Computed values

We ran r2SCAN+D3(BJ) on tetragonal Cu2BaO2 (I41/amd) (+3% shear strain between [100] and [001]) and found that its strain energy is 0.833 meV per atom and its shear stress is 0.546 GPa.

We ran DFT-LDA on hexagonal NiYAs (P63/mmc) and found that its ΔHf is -1.15 eV atom⁻¹.

When ScIn2AlN4 (Amm2) is calculated with r2SCANh, the theoretical VBM–CBM gap is 2.29 eV.

When rhombohedral AuCs3SeS (R3c) is calculated with r2SCAN meta-GGA, the hole eff. mass (directional harmonic avg.) is 2.158 mₑ.

When monoclinic Cu2CsCl2I (P21/m) is calculated with DD-RSH-CAM, the theoretical VBM–CBM gap is 5.42 eV.

When Mg2SnSiN4 (I-42m) (at 15 GPa) is calculated with GGA-PBEsol, the theoretical VBM–CBM gap is 1.79 eV.

When trigonal Ga5InP5As (P3m1) is calculated with PET-OMat-S+D3(BJ) (machine-learned potential), the frequency of the lowest Γ-point optical mode (negative values denote imaginary frequencies) is 38.37 cm^-1, the isotropic average of the lattice thermal conductivity tensor at 300 K is 25.41 W/(m·K), the lattice thermal conductivity perpendicular to the c axis at 300 K is 29.05 W/(m·K), the κL along the c axis at 300 K is 18.13 W/(m·K) and the directionally averaged lattice thermal conductivity at 300 K without isotope scattering is 26.30 W/(m·K).

We ran AM05 on orthorhombic Sn2AgTe3 (Immm) and found that its DOS within ~0.2 eV of EF is 0.397 states/eV per atom.

When orthorhombic Y4Se3O4 (Amm2) (on the lattice of La4Se3O4) is calculated with r2SCAN+D3(BJ)-ATM (remark: doubtful: the k-mesh, or the interpolation on it, may be too coarse), the theoretical smallest valence-to-conduction band gap at the same k-point is 0.805 eV.

We ran r2SCAN meta-GGA on monoclinic Na2CsSbSe3S (Cm) and found that its relative permittivity εr (electronic contribution, averaged over directions) is 3.974 and its n_avg (long-wavelength limit, mean over directions) is 1.994.

When cubic Ge3As4 (Fd-3m) is calculated with GGA-PBEsol (remark: without LO-TO splitting), the highest Γ-point phonon frequency is 221 cm^-1.

We ran HSE06 hybrid DFT on orthorhombic AlPd (Pmmn) (on the lattice of NiAl) and found that its DOS within ~0.2 eV of EF is 0.291 states/eV per atom and its mean magnitude of the group velocity on the Fermi surface is 8.378 10⁵ m/s.

When orthorhombic PtMo3Nb3Ta (Pmmm) is calculated with GGA-PBEsol, the cell volume per atom is 16.3 A^3/atom.

When Ga5Al3Sb4As4 (Amm2) (+3% uniaxial strain along [100]) is calculated with GGA-PBEsol, the strain energy is 6.285 meV per atom and the uniaxial tensile stress (negative in compression) is 2.565 GPa.

We ran r2SCAN meta-GGA on cubic Cd3CaF8 (Pm-3m) and found that its cell volume per atom is 13.1 A^3/atom.

We ran GGA-PBEsol on Gadox (Gd2O2S) (remark: without LO-TO splitting) and found that its highest Γ-point phonon frequency is 434 cm^-1.

When V2CSn (R-3m) is calculated with DFT-LDA, the ΔHf is -0.37 eV atom⁻¹.

When tetragonal CaRbH2F (P4/mmm) (+1.6% uniaxial strain along [100]) is calculated with r2SCAN+D4, the static dielectric constant ε0 is 10.6.

When monoclinic YInSc2N4 (C2/m) is calculated with PET-OMAD-S+D3(BJ) (machine-learned potential) (remark: without LO-TO splitting), the highest Γ-point phonon frequency is 611 cm^-1.

When monoclinic MoZrS4 (Pm) is calculated with optB88-vdW, the DOS within ~0.2 eV of EF is 0.661 states/eV per atom.

When Zn2As2O7 (C2/c) is calculated with GGA-PBEsol, the ΔHf is -1.35 eV atom⁻¹.

When Nb4B2SnTe (P-6m2) is calculated with MS-PBEl, the cell volume per atom is 16.4 A^3/atom.

When stannite-type ZnCu2GeTe4 (-0.75% uniaxial strain along [100]) is calculated with r2SCAN meta-GGA, the frequency of the lowest Γ-point optical mode (negative values denote imaginary frequencies) is 55.10 cm^-1.

We ran r2SCAN meta-GGA on tetragonal Ga2SbS4 (I4/m) (+0.8% biaxial strain in the (001) plane) and found that its out-of-plane strain ε⊥ for the (001) orientation is -0.119 %.

We ran HSE06 hybrid DFT on cubic BiAgCs2Br6 (Fm-3m) and found that its theoretical smallest valence-to-conduction band gap at the same k-point is 3.264 eV. When BiAgCs2Br6 (Fm-3m) is measured, the smallest direct gap is 2.5 eV (film, optical absorption).

We ran HSE06 hybrid DFT on rhombohedral SnAu5 (R32) (+1.5% uniaxial strain along [0001]) and found that its cell volume per atom is 18.5 A^3/atom. Experiment gives unstrained SnAu5 (R32) a volume of 17.88 Å³/atom (diffraction).

When orthorhombic WMo5Nb6 (Imm2) is calculated with PET-MAD-S 1.6 (machine-learned potential), the speed of sound (shear waves, polycrystal) is 2.243 km s⁻¹ and the Debye temperature derived from elastic moduli is 293.0 K.

We ran GGA-PBEsol on tetragonal Ag3ScY2 (P4/mmm) and found that its ρλ figure of merit for basal-plane transport is 11.69 10⁻¹⁶ Ω m², its ρ × λ parallel to the c axis is 14.40 10⁻¹⁶ Ω m², its Voigt-Reuss-Hill Poisson ratio ν_VRH is 0.323, its aggregate compressional wave velocity VP is 4.213 km s⁻¹, its speed of sound (shear waves, polycrystal) is 2.156 km s⁻¹ and its Debye temperature derived from elastic moduli is 257.7 K.

When Sr4SnTe5 (R-3m) is calculated with MACE-MPA-0 (machine-learned potential), the ΔHf is -1.46 eV atom⁻¹.

We ran GGA-PBEsol on rhombohedral Sn6Si3Ge (R3m) (-0.5% uniaxial strain along [11-20]) (remark: without LO-TO splitting) and found that its highest Γ-point phonon frequency is 355 cm^-1.

We ran PBEsol+D3 on tetragonal InAgGeTe4 (I-4) and found that its cell volume per atom is 31.8 A^3/atom.

When Hf3Ru2Pt (P4/mmm) is calculated with GGA-PBEsol, the DOS within ~0.2 eV of EF is 0.552 states/eV per atom, the Hill shear modulus is 62.98 GPa, the Hill Young's modulus EH is 171.3 GPa, the C11 is 300.0 GPa, the C12 is 144.3 GPa and the C13 is 176.7 GPa.